Task: estimate the DFT-r2SCAN result for MnCo8 (I4/mmm).
Answer: magnetic moment 2.00 μ_B/atom

Task: estimate the r2SCAN+U result for NaFeO3 (Imma).
Answer: ρ_calc 4.05 g/cc, E_compound − E_competing phases 204 meV/atom and Fermi-level density of states 0.31 per eV per atom

Q: What does r2SCAN+rVV10 give for CsS₆Sb (Pmn2₁) (remark: with most of the surface rearranged)?
A: The Wulff shape flatness is 1.47.

Q: What does r2SCAN+U+rVV10 give for CuMoO₄-III?
A: The volume per atom is 10.9 Å^3/atom.
In the lab, CuMoO4 (P-1) shows a volume of 11.13 Å³/atom (diffraction).

Task: estimate the DFT-HSE06 result for Ba2HfSe4 (Cmce).
Answer: theoretical energy band gap 1.79 eV

Task: estimate the DFT-HSE06 result for RbLiO (P4/nmm).
Answer: magnetic moment 0.00 μ_B/atom

Task: estimate the r2SCAN+U, scaled to measurement result for SSe₃Zn₄ (R3m).
Answer: r2SCAN+U-derived photon energy of Mn(II) emission 2.25 eV

Task: estimate the G0W0 with spin-orbit coupling result for NaScTe₂ (R3̄m).
Answer: theoretical energy band gap 1.65 eV
Experiment gives NaScTe2 (R-3m) a band gap of 1.2 eV (powder, optical absorption).

Q: What does r2SCAN+U give for Ni21OsO22 (P-1)?
A: The volume per atom is 9.2 Å^3/atom.

Q: What does DFT-HSE06 give for Cu3AlSiSe5 (Cc)?
A: The theoretical energy band gap is 1.17 eV.

Task: estimate the DFT-HSE06 result for FHMg₉O₁₁Zn₂ (P2/m).
Answer: theoretical energy band gap 5.37 eV

Task: estimate the r2SCAN+U+rVV10 result for Cu₂O₁₂Ti₅ (P1̄).
Answer: volume per atom 11.1 Å^3/atom

Task: estimate the DFT-r2SCAN result for Ta6W5Sb2 (P4/mmm).
Answer: ΔEf -0.07 eV atom⁻¹

Q: What does DFT-r2SCAN give for AuCuIn₄Mn₄Rh₆ (P2₁)?
A: The ΔEf is -0.43 eV atom⁻¹.

Task: estimate the r2SCAN+rVV10 result for CsCu₇Sn₈ (P3̄m1).
Answer: ⟨γ⟩_Wulff 0.66 J/m^2, surface area fraction of the dominant form on the equilibrium crystal shape 41 %, Wulff shape flatness 1.68, elongation of the equilibrium crystal shape 1 and 5 nm particle formation energy 0.101 eV atom⁻¹

Q: What does DFT-HSE06 give for MgO₆Pa₂ (P3̄1m)?
A: The ΔEf is -3.31 eV atom⁻¹.

Q: What does r2SCAN+rVV10 give for AgInS₄Zr (P4₁22)?
A: The ΔEf is -1.08 eV atom⁻¹.

Task: estimate the DFT-r2SCAN result for CoFe₂P₃Re₂W(110) surface (Pnma).
Answer: E_surf 2.17 J/m^2

Task: estimate the DFT-r2SCAN result for Pt₃Sn₅ (I4/m).
Answer: ΔEf -0.31 eV atom⁻¹

Q: What does DFT-r2SCAN give for NOTi₄ (P3̄m1)?
A: The bulk elastic modulus is 196 GPa.

Task: estimate the DFT-r2SCAN result for 3R-AgNiO₂ (R3̄m) (remark: the magnetic order is undecided).
Answer: largest local moment 0.98 μ_B, magnetization 0.26 T, abs((N_↑ − N_↓)/(N_↑ + N_↓)) at EF 100 % and energy of the lowest non-ferromagnetic order relative to the ferromagnetic state 1 meV per magnetic atom
Experimentally, AgNiO2 (2H delafossite, charge-ordered tripled cell, P6322) has an ordered moment of 1.552 μB (for Ni, 4 K, neutron powder diffraction).

Task: estimate the DFT-PBEsol result for Ta2HgC (P-3m1).
Answer: volume per atom 15.2 Å^3/atom

Q: What does r2SCAN+rVV10 give for Ca₂Cl₆Ru (C2/m)?
A: The ρ_calc is 2.98 g/cc, the E_compound − E_competing phases is 95 meV/atom and the atomisation energy per atom is 4.11 eV atom⁻¹.

Task: estimate the DFT-r2SCAN result for Cr₄K₂O₁₃ (P2₁/c).
Answer: magnetic moment 0.00 μ_B/atom

Q: What does DFT-r2SCAN give for CsCo20As6 (P-3m1)?
A: The theoretical energy band gap is 0.00 eV.

Task: estimate the DFT-r2SCAN result for BiGaN₂Zr₃ (P2₁/m).
Answer: ΔEf -1.18 eV atom⁻¹

Task: estimate the r2SCAN+rVV10 result for Ba4(CN2)2N (C2/m).
Answer: ρ_calc 3.97 g/cc, E_compound − E_competing phases 152 meV/atom, atomisation energy per atom 5.13 eV atom⁻¹ and Fermi-level density of states 0.18 per eV per atom

Q: What does r2SCAN+rVV10 give for CsLuO₂(0001) surface (R3̄m) (remark: may be polar)?
A: The E_surf is 1.98 J/m^2.

Q: What does r2SCAN+rVV10 give for CsSrMg2Sn2 (P4/nmm)?
A: The magnetic moment is 0.00 μ_B/atom.

Q: What does r2SCAN+rVV10 give for AgMgNaO₄Sn (P2₁/c)?
A: The volume per atom is 12.2 Å^3/atom.

Q: What does r2SCAN+rVV10 give for the (101) surface of LiVO2(OH)2 (C2)?
A: The ionization energy is 7.44 eV.

Task: estimate the r2SCAN+rVV10 result for OPb (Pmc2₁).
Answer: ρ_calc 9.79 g/cc, E_compound − E_competing phases 25 meV/atom and atomisation energy per atom 4.22 eV atom⁻¹
As measured, OPb (phase not stated) has a density of 9.53 g/cm³ (specific gravity; yellow lead oxide, sold as litharge) and a cohesive energy of 661.5 kJ/mol, or 3.428 eV per atom (standard enthalpy of atomisation at 298 K).